{"formula": "post-perovskite CaIrO3", "experiment": "saturation moment per atom = 0.008 μB (polycrystal, 5 K, SQUID magnetometry)", "xc": "r²SCAN", "magnetic moment [μB/atom]": 0.00}
{"formula": "CoAs", "sg": "Pnma", "case": "(010) surface, 3.5 Å film", "xc": "r²SCAN+rVV10", "magnetic moment [μB/atom]": 0.14}
{"formula": "TiHf2NbO8", "sg": "Pmmm, No. 47", "xc": "PBEsol", "magnetic moment [μB/atom]": 0.03}
{"formula": "orthorhombic CoTe2", "sg": "Pnnm, No. 58", "xc": "PBE", "remark": "doubtful", "magnetic moment [μB/atom]": 0.17}
{"formula": "FeB", "sg": "Cmcm", "case": "(001) surface, 5.9 Å film", "xc": "PBEsol", "magnetic moment [μB/atom]": 0.74}
{"formula": "bcc Fe", "sg": "Im-3m, No. 229", "experiment": "saturation moment per atom = 2.2 μB (bulk)", "xc": "LDA", "magnetic moment [μB/atom]": 2.09}
{"formula": "D03 Fe3Si (110) surface", "case": "3.9 Å film", "xc": "WC", "magnetic moment [μB/atom]": 1.69}
{"formula": "Fe2CoNi (110) surface", "sg": "P4/mmm, No. 123", "case": "4.1 Å film", "xc": "WC", "magnetic moment [μB/atom]": 2.05}
{"formula": "HfTi2NbO8", "sg": "C222, No. 21", "xc": "PBE", "magnetic moment [μB/atom]": 0.06}
{"formula": "InGaO3", "case": "(100)-cut slab, about 13 Å thick (on the ordered crystal's own axes), with Gd for the outermost In", "xc": "r²SCAN", "magnetic moment [μB/atom]": 0.70}
{"formula": "PtPd2Ni", "sg": "R3m, No. 160", "xc": "PBEsol", "remark": "doubtful", "magnetic moment [μB/atom]": 0.26}
{"formula": "CrB2", "case": "(11-20)-cut slab, about 7 Å thick", "xc": "r²SCAN", "magnetic moment [μB/atom]": 0.39}
{"formula": "Nd2O2Te", "sg": "I4/mmm, No. 139", "xc": "PBEsol", "magnetic moment [μB/atom]": 1.20}
{"formula": "Pd4Co2Si3 (010) surface", "sg": "Amm2, No. 38", "case": "5.2 Å film", "xc": "PBE", "magnetic moment [μB/atom]": 0.18}
{"formula": "LiFeI4", "sg": "C2/m, No. 12", "case": "nanosheet, 1 layer", "xc": "rev-vdW-DF2", "magnetic moment [μB/atom]": 0.74}
{"formula": "MnTiSb2 (11-20) surface", "sg": "P-3m1, No. 164", "case": "4.0 Å film", "xc": "LDA", "magnetic moment [μB/atom]": 1.07}
{"formula": "Fe2CoPd (110) surface", "sg": "P4/mmm, No. 123", "case": "5.8 Å film", "xc": "PBE", "magnetic moment [μB/atom]": 1.99}
{"formula": "TiVTe4", "sg": "P2/m", "xc": "HSE06", "magnetic moment [μB/atom]": 0.26}
{"formula": "CoNiCuPd", "sg": "Pmm2, No. 25", "xc": "PBE", "magnetic moment [μB/atom]": 0.64}
{"formula": "FeCoB", "sg": "Fmmm, No. 69", "xc": "PBEsol", "magnetic moment [μB/atom]": 0.93}
{"formula": "H2CoO2", "sg": "P-3m1, No. 164", "case": "nanosheet, 2 layers", "xc": "r²SCAN+rVV10", "magnetic moment [μB/atom]": 0.60}
{"formula": "CoAu3", "sg": "Pm-3m, No. 221", "xc": "PBEsol", "remark": "not the ground state", "magnetic moment [μB/atom]": 0.38}
{"formula": "L21 MnCo2Si (110) surface", "case": "3.9 Å film", "xc": "PBEsol", "magnetic moment [μB/atom]": 1.11}
{"formula": "L12 PtFe3", "sg": "Pm-3m, No. 221", "experiment": "saturation moment per atom = 2.2 μB (Cu3Au (L1_2) type, ordered, extrapolated to 0 K, magnetization)", "xc": "PBE", "magnetic moment [μB/atom]": 2.13}
{"formula": "Heusler VMn2Al", "experiment": "saturation moment per atom = 0.475 μB (4.2 K, magnetisation)", "xc": "r²SCAN", "remark": "doubtful", "magnetic moment [μB/atom]": 1.04}
{"formula": "rocksalt GdN (001) surface", "case": "19.7 Å film", "xc": "PBE", "magnetic moment [μB/atom]": 3.50}
{"formula": "CoAg (11-20) surface", "sg": "P-6m2, No. 187", "case": "6.7 Å film", "xc": "PBEsol", "magnetic moment [μB/atom]": 0.87}
{"formula": "molysite (FeCl3)", "case": "nanosheet, 2 layers", "xc": "rVV10", "remark": "not the ground state", "magnetic moment [μB/atom]": 1.25}
{"formula": "PtNi3", "sg": "C2/m, No. 12", "experiment": "Ni0.75Pt0.25 (alloy): saturation moment per atom = 0.44 μB", "xc": "PBE", "magnetic moment [μB/atom]": 0.60}
{"formula": "NiFe (100) surface", "sg": "C2/m, No. 12", "case": "16.2 Å film", "xc": "PBEsol", "magnetic moment [μB/atom]": 1.62}
{"formula": "BaMnGe", "sg": "P4/nmm, No. 129", "xc": "LDA", "remark": "doubtful: this method may have relaxed the cell to another structure than the given one", "magnetic moment [μB/atom]": 0.71}
{"formula": "RhCo", "case": "(001)-cut slab, about 8 Å thick ({10-11} on the underlying hexagonal axes), with Ni for the outermost Co", "xc": "LDA", "magnetic moment [μB/atom]": 0.85}